When antiferroelectric lead(II) zirconate is calculated with HSE (remark: without LO-TO splitting), the highest optical phonon frequency at Γ is 789 cm^-1.
When a (0 1 0)-oriented surface of ScZr2Bi (Cmcm, orthorhombic) is calculated with r²SCAN, the E_surf is 0.74 J/m2.
When ScPtSi2 (Pnma, orthorhombic) (non-spin-polarized) is calculated with r²SCAN, the ρ is 7.25 g/cm3, the cohesive energy E_c is 5.66 eV/atom and the total density of states (TDOS) at E_F is 0.374 per eV per atom.
We ran r²SCAN on Y5Sb4S (C2/m) and found that its calculated energy gap is 0.00 eV.
When Ba2Ce2O5 (Pbam, orthorhombic) is calculated with r²SCAN, the ρ is 5.98 g/cm3, the formation energy with respect to competing phases is 52 meV atom⁻¹ and the cohesive energy E_c is 6.15 eV/atom.
When a (3 3 -1)-oriented surface of Cu2GaTe3 (Cc, monoclinic) is calculated with r2SCAN+rVV10, the E_surf is 0.58 J/m2.
We ran HSE on strontium disilicide (Pnma, orthorhombic) and found that its calculated energy gap is 1.00 eV. When SrSi2 (P4332) is measured, the band gap is 0.04 eV (polycrystal, electrical transport).
When tungstia (R3c, rhombohedral) is calculated with HSE, the calculated lowest direct bandgap is 3.53 eV. In experiments on WO3 (P21/c), the smallest direct gap is 3.5 eV (direct optical gap, photoelectrochemical).